Calculated properties

CsCl-type PdAl ((110) biaxial strain, ε = +1%) was studied in MACE-MPA-0 (machine-learned potential) (remark: without LO-TO splitting), where its highest phonon wavenumber at q = 0 (without LO–TO splitting) equals 214 1/cm. Ba3ZrTi2O9 (#25) was studied in DFT (r2SCAN), where its electron band mass equals 0.82 mₑ. MnFeNi2 (Pmmm) (-2.4% biaxial strain in the (001) plane) was studied in MEAM (force field), where its volume per atom equals 11 Å^3/atom. Ta2Re2S7Se (#156) was studied in PBE+D3(BJ), where its volume per atom equals 18 Å^3/atom. Cu2CoNi (#119) was studied in DFT-PBE, where its calculated E_gap equals 0.0 eV. Pt2NiCu3 (#8) was studied in DFT-PBEsol, where its smallest first-neighbour distance of nickel equals 2.529 Å and its first-shell Ni bond distance (max.) equals 2.778 Å. Within DFT-PBEsol, YSc2In2N5 (#44) ((001) biaxial strain, ε = -0.8%) is found to have a lattice parameter along the a axis of 3.252 Å, a lattice constant b of 4.611 Å, a unit cell dimension c of 16.29 Å, a calculated density of 6.505 g/cm^3, a mean distance to the closest neighbouring atom of 2.260 Å and a smallest first-neighbour distance of indium of 2.293 Å. Within DFT-PBEsol, Pb2ZrHfO6 (Fm-3m) is found to have an electron band mass of 0.27 mₑ. Within PET-OMAD-S+D3(BJ) (machine-learned potential), Ga2NAs (P-4m2) is found to have a volume per atom of 16 Å^3/atom. Within DFT-PBE, rutile-type silica (shear strain of +2.4% between the [100] and [001] directions) is found to have a calculated E_gap of 5.5 eV. In experiments on unstrained SiO2 (P42/mnm), the optical gap is 8.75 eV (single crystal, 290 K, optical absorption threshold). Within DFT-PBE, LaYO3 (P3m1) (-2.4% biaxial strain in the (11-20) plane) is found to have a calculated E_g (direct) of 4.335 eV. KInS2 (#122) was studied in DFT-PBEsol, where its lattice parameter along the a axis equals 7.168 Å, its unit cell dimension c equals 8.817 Å, its calculated density equals 3.197 g/cm^3 and its mean distance to the closest neighbouring atom equals 2.627 Å. NaLiY2S4 (#1) (atomic ordering with P1 symmetry) was studied in DFT (r2SCAN), where its calculated E_gap equals 1.9 eV. Within PBE+D4, CsGaS2-mC16 (uniaxial [010] strain of +0.5%) is found to have a volume per atom of 31 Å^3/atom. As measured, unstrained CsGaS2 (C2/c) has a volume of 30.83 Å³/atom (diffraction). KMoAsCl2 (#187) was studied in DFT (LDA), where its magnetization M equals 0.2 μB per atom. Ti4ZnGeC2 (#187) was studied in PET-MAD-S 1.6 (machine-learned potential), where its C44 equals 79.24 GPa.